Simulation summary

rhombohedral perovskite cesium germanium bromide | HSE06+D3 | average volume per atom 34.1 Å^3/atom
CsCdAuS2 (Cmme) | AM05 | average volume per atom 28.7 Å^3/atom [lab value: volume = 27.93 Å³/atom (diffraction)]
palladium (Fm-3m) | SCAN | average volume per atom 14.8 Å^3/atom [lab value: volume = 14.75 Å³/atom (diffraction)]
Zn2PN3 (Cmc21) | MS2 | average volume per atom 10.4 Å^3/atom